DFT results

Crystal, Space group, Case, observed, Functional, Remark, Result
Al2GaSb3, I-4m2, -, -, PET-MAD-S 1.6 (machine-learned potential), -, bulk modulus 50 GPa
AlNO4, P3221, -, -, DFT (PBEsol), -, density 2.959 g/cm³; mean distance to the nearest neighbour 1.439 Å; lattice constant a 4.413 Å; lattice constant c 10.48 Å; shortest distance from Al to another atom 1.788 Å
cubic SrF2, -, under biaxial strain of +0.8% in the (110) plane, -, DFT (PBE), -, mean electron effective mass 0.51 electron masses
GaCo2LiO4, C2/m, "+3% biaxial strain in (001), no Poisson relaxation", -, DFT (PBEsol), doubtful, density of states within about 0.2 eV of the Fermi level 0.076 states/eV per atom
InNbO4, P-4m2, at 4 GPa, InNbO4 (P2/c) at ambient pressure: volume = 11.96 Å³/atom (diffraction), MACE-MPA-0 (machine-learned potential), -, volume 11.4 Å³ per atom
fluorite-type Al2Pt, -, -, volume = 17.20 Å³/atom (diffraction), revPBE, -, volume 17.8 Å³ per atom
In2SrP2, P63/mmc, +1.5% strain applied along the [0001] axis, -, DFT (PBE), -, hole mass (harmonic mean over directions) 0.106 m_e
ordered AlSe0.5S0.5, -, "sheet, isotropic in-plane strain of -2%", -, DFT (PBE), without LO-TO splitting, highest zone-center phonon frequency 477 cm⁻¹